Simulation summary

* monoclinic O5SnW (space group C2, No. 5): optPBE-vdW conduction-band effective mass 1.28 m_e
* rhombohedral As3B5PSb (space group R3m, No. 160), +1% equibiaxial strain in (0001): PBEsol V/N 14.3 Å3/atom
* 2H-barium nickelate (space group P63/mmc, No. 194), +1% equibiaxial strain in (0001): M06-SX theoretical direct band gap 3.811 eV
* orthorhombic Ba4Cu (space group Fdd2, No. 43): HSE06 theoretical bandgap energy 0.00 eV
* K2SI3Br3 (space group Fmm2): HSE06 V/N 35.8 Å3/atom
* rhombohedral GeSbScSe4 (space group R3m, No. 160), +0.8% equibiaxial strain in (0001): rev-vdW-DF2 strain-induced change in total energy 0.794 meV/atom, avg. in-plane stress (+ = tension) 0.717 GPa
* A15 V3Pt (space group Pm-3n): PET-OMat-S (machine-learned potential) V/N 13.9 Å3/atom [measured: volume 13.95 Å³/atom (diffraction)]
* orthorhombic bismuth tungstate (space group Aea2, No. 41), +2% equibiaxial strain in (100): GLLB-SC theoretical bandgap energy 3.97 eV